[HSE06] orthorhombic RaBiO2I [Cmcm, No. 63]: theoretical band gap = 3.91 eV
[HSE06] triclinic Hg10SSeTe8 [P1, No. 1], Bi_{Te} (site 7 of 8), 1 in every 16 substituted (remark: doubtful): net spin moment of the cell = 0.500 μB, largest spin moment on one atom = 0.153 μB
[revTPSS] cubic Cr12IrRh3 [Fm-3, No. 202]: density of states within about 0.4 eV of the Fermi level = 1.414 states/eV per atom
[HSE06] RbCd4P2As [R-3m], Se substituting for P, 25% Se: theoretical gap between filled and empty levels = 0.000 eV
[r2SCAN+D3(BJ)-ATM] TaW3S8 [Imm2], As substituting for S (site 4 of 4), 1 in 16 (remark: doubtful: it includes the strain energy of another functional's geometry): substitution energy = 2.32 eV
[HSE06] RbZn2BO3Cl2 [R32]: theoretical widest gap near the Fermi level = 5.538 eV, theoretical gap between filled and empty levels = 5.538 eV [lab value: optical gap 6.25 eV (UV absorption edge)]
[BEEF-vdW] orthorhombic Y2Au3Al4Sn [C222, No. 21], Hg_{Al} (site 1 of 3), 1 in every 12 substituted (remark: doubtful: it includes the strain energy of another functional's geometry): substitution energy = 1.59 eV
[r2SCAN] ScHf2N3 [P-3m1], V substituting for Hf, 1 in 8: spin polarisation near the Fermi level = -1.32 %
[HSE06+D3] monoclinic magnesium metagermanate (MgGeO3) [P21/m, No. 11]: volume = 12.1 Å³/atom [lab value: MgGeO3 (C2/c): volume 10.88 Å³/atom (293 K, diffraction)]
[PBEsol] Ba3Zn4Ge2 [C2/m]: density of states within about 0.2 eV of the Fermi level = 0.599 states/eV per atom
[HSE06] tetragonal Ca4Mg [P-421c, No. 114], (1 1 0) face, slab thickness = 9.9 Å (remark: doubtful): density of states within about 0.2 eV of the Fermi level = 0.817 states/eV per atom
[PET-OMat-S (machine-learned potential)] monoclinic VRh [P2/m, No. 10]: shear modulus (Hill average) = 90.04 GPa, Young's modulus (Hill average) = 237.5 GPa, Poisson's ratio (Hill average) = 0.319, longitudinal speed of sound in a polycrystal = 6.023 km/s, transverse speed of sound in a polycrystal = 3.106 km/s, elastic Debye temperature = 432.9 K
[DD-RSH-CAM] β-NaFeO2-type magnesium silicon nitride: theoretical widest gap near the Fermi level = 6.491 eV, theoretical gap between filled and empty levels = 6.491 eV [lab value: band gap 5.6 eV (wurtzite-type superstructure, orthorhombic, powder, X-ray absorption and emission spectroscopy)]
[r2SCAN] triclinic CaAl3Ge [P1, No. 1], As_{Ge}, with 20% arsenic (remark: doubtful): density of states within about 0.4 eV of the Fermi level = 0.386 states/eV per atom
[optB88-vdW] tetragonal Sr2Pd4Zn3Al [P-4m2, No. 115], Tl_{Al}, 1 in every 4 substituted (remark: doubtful: it includes the strain energy of another functional's geometry): substitution energy = 1.02 eV
[LDA] Hf2SnSe5Te [Cm], neutral Sn interstitial, 27-atom cell, from the pure elements (remark: doubtful: it includes the strain energy of another functional's geometry): formation energy = -0.64 eV
[r2SCAN] FeGa2Al6 [P-62m], (10-10) surface, 12.1 Å film: density of states within about 0.2 eV of the Fermi level = 0.291 states/eV per atom, spin polarisation near the Fermi level = 7.17 %, largest spin moment on one atom = 1.305 μB
[rVV10] rhombohedral Co3RhTe4Br4 [R3m, No. 160]: formation energy = -0.40 eV/atom
[r2SCAN] tetragonal In2GaAlN4 [P-42m, No. 111], Pb_{Ga}, 1 in every 4 substituted: substitution energy = 3.34 eV
[PBEsol] rhombohedral ZrTiAs2 [R3m, No. 160], (11-20) face, slab thickness = 5.5 Å: surface energy = 1.57 J/m2
[PET-OMat-S (machine-learned potential)] orthorhombic BaMg5Pt2 [Immm, No. 71], (1 0 0) face, slab thickness = 10.8 Å: surface energy = 0.74 J/m2
[r2SCAN] monoclinic Cd3Hg3S5Te [Cm, No. 8], neutral V_{S} (site 1 of 3), 36-atom host supercell, chemical potentials taken from the elemental phases (remark: doubtful: it includes the strain energy of another functional's geometry): formation energy = 1.49 eV
[HSE06] monoclinic Zn3Mo2O9 [P21/m, No. 11], Ge_{Zn} (site 2 of 3), 1 in every 6 substituted: theoretical widest gap near the Fermi level = 3.350 eV, theoretical gap between filled and empty levels = 3.350 eV
[MACE-MPA-0 (machine-learned potential)] orthorhombic Cu3NiAl6 [Amm2, No. 38] (remark: doubtful: the cell and its end members may not have kept one structure): energy of mixing from Ni2Al3 and Cu2Al3 in the I4/mmm structure = -2.023 meV/atom